Simulation summary

formula; space group; case; theory; remark; result; experiment
triclinic CuNbVO6; #1; -; DFT (PBEsol); -; largest local spin magnetic moment μ_spin 0.574 Bohr magnetons; -
Ge6SiC; P3m1; +0.75% biaxial strain in the (0001) plane; GFN1-xTB (tight binding); -; volume per atom 21.4 Å^3/atom; -
orthorhombic Ni3Bi; #69; -; DFT (PBEsol); -; "density of states N(E) averaged over approximately EF ± 0.4 eV 0.992 states/eV per atom; highest zone-center phonon frequency of the computed cell 233.8 cm-1"; -
EuGe2-type barium disilicide; -; P = 4 GPa; DFT (LDA); doubtful; density of states N(E) averaged over approximately EF ± 0.2 eV 0.380 states/eV per atom; -
rhombohedral Ag3AuTeSe; #146; -; hybrid DFT (HSE06); -; enthalpy of formation -0.15 eV atom⁻¹; -
Zr2Te4SeS; Pm; -; HSE06+D3(BJ); doubtful: the cells may differ in a second way, such as a distortion that only some of them made, so their differences needn't come from the stated change; "density of states N(E) averaged over approximately EF ± 0.4 eV 0.129 states/eV per atom; excess enthalpy over a mechanical mixture of P21/m ZrTe2S and P21/m ZrTe2Se 0.480 meV per atom"; -
cubic RbTaF3; #221; under biaxial strain of -2.25% in the (001) plane; DFT (LDA); without LO-TO splitting; ω_max(Γ) 559 cm-1; -
NaFeO3; R-3c; -; hybrid DFT (HSE06); not the ground state; incompressibility 162 GPa; -
A15 V3Pt; Pm-3n; +0.75% uniaxial strain along [110]; r²SCAN+SOC; -; volume per atom 13.7 Å^3/atom; unstrained V3Pt (Pm-3n): volume 13.89 Å³/atom (diffraction)
trigonal Cd3BeS3Te; #156; -; DFT (r2SCAN); -; min. optical phonon freq. at Γ (imag. as negative) 19.36 cm-1; -
Ga2Al2Te3S3; Cm; -; SCAN+rVV10; -; me* 0.39 m0; -
rhombohedral MgSc2HfO6; #148; -; DFT (r2SCAN); -; "theoretical density 5.369 g/cm3; average nearest-neighbour interatomic distance 2.066 Å; lattice constant a 5.395 Å; c lattice constant 14.31 Å; average distance from the Sc site to its 3 nearest neighbors 2.058 Å"; -
orthorhombic Al4PAsSb2; #25; -; PBEsol+D4+SOC; -; min. optical phonon freq. at Γ (imag. as negative) 52.08 cm-1; -
hexagonal scandium oxide (Sc2O3); #194; lattice parameters set to In2O3 values; DD-PBE0; -; computed lowest direct bandgap 5.330 eV; unstrained Sc2O3 (Ia-3): optical gap 5.65 eV (polycrystal, Tauc analysis of the UV absorption edge)
monoclinic Ag2Hf2NbPO10; #5; -; DFT (PBEsol); -; me* 0.52 m0; -
ScZrIn; I4mm; -; MACE-MPA-0 (machine-learned potential); doubtful: it relaxed to a cell whose proportions differ from the given one's by over 8%; enthalpy of formation -0.28 eV atom⁻¹; -
hexagonal Cd2HgS3; #186; -; r²SCANh; -; computed E_gap 1.39 eV; -
trigonal InAl5P3Bi3; #156; -; PET-MAD-S 1.6 (machine-learned potential); -; enthalpy of formation -0.19 eV atom⁻¹; -
CsCl-type PdIn; -; +2.25% [111] uniaxial strain, lateral dimensions fixed; DFT (PBEsol); -; "density of states N(E) averaged over approximately EF ± 0.2 eV 0.365 states/eV per atom; average band velocity magnitude at EF 9.649 10⁵ m/s; strain energy Es 5.203 meV per atom; axial stress under uniaxial loading (tensile positive) 4.245 GPa"; -
gallium nitride (GaN); -; uniaxial [11-20] strain of +1.2%; DFT (PBEsol); -; volume per atom 11.4 Å^3/atom; unstrained GaN (P63mc): volume 11.52 Å³/atom (diffraction)
Zr3CN2; P-62m; -; DFT (r2SCAN); -; "basal-plane resistivity due to electron-phonon scattering at room temperature 120.6 uOhm cm; phonon-limited electrical resistivity ρc at room temperature 48.63 uOhm cm; λep 1.138; electron MFP at room temperature 1.825 nm"; -
orthorhombic Al6P5As; #21; -; GFN1-xTB (tight binding); -; incompressibility 69 GPa; -
Zn3WN4; I-42m; -; PBEsol+U; -; me* 0.61 m0; -
monoclinic PbZnSe2; #8; -; PET-OMAD-S (machine-learned potential); -; min. optical phonon freq. at Γ (imag. as negative) 32.10 cm-1; -
orthorhombic BaAlGaSe4; #40; -; DFT (PBEsol); -; "hole effective mass (harmonic mean over directions) 0.637 m0; Voigt–Reuss–Hill shear modulus 16.96 GPa; Hill Young's modulus EH 42.88 GPa; highest zone-center phonon frequency of the computed cell 383.9 cm-1; excess enthalpy over a mechanical mixture of Cccm BaGa2Se4 and Cccm BaAl2Se4 1.108 meV per atom; Poisson's ratio νH in the Hill approximation 0.264"; -
Mg2BeN2; I4/mmm; -; hybrid DFT (HSE06); -; computed lowest direct bandgap 2.734 eV; -
rhombohedral MgPb4Se2Te3; #160; -; PET-OMat-S (machine-learned potential); -; volume per atom 41.7 Å^3/atom; -
monoclinic MgHg2Be3S6; #8; -; SevenNet-0 (machine-learned potential); -; ΘD (elastic) 302.7 K; -
rhombohedral PtCuAl4; #166; -; optB86b-vdW; -; enthalpy of formation -0.54 eV atom⁻¹; -
hexagonal Lu2ZnC; #194; lattice parameters set to Sc2ZnC values; DFT (PBEsol); -; density of states N(E) averaged over approximately EF ± 0.2 eV 0.805 states/eV per atom; -
Sr2GeO4; P21/m; at 2 GPa; DFT (r2SCAN); without LO-TO splitting; ω_max(Γ) 757 cm-1; -
monoclinic Nb3WS8; #12; -; DFT (r2SCAN); -; density of states N(E) averaged over approximately EF ± 0.4 eV 0.499 states/eV per atom; -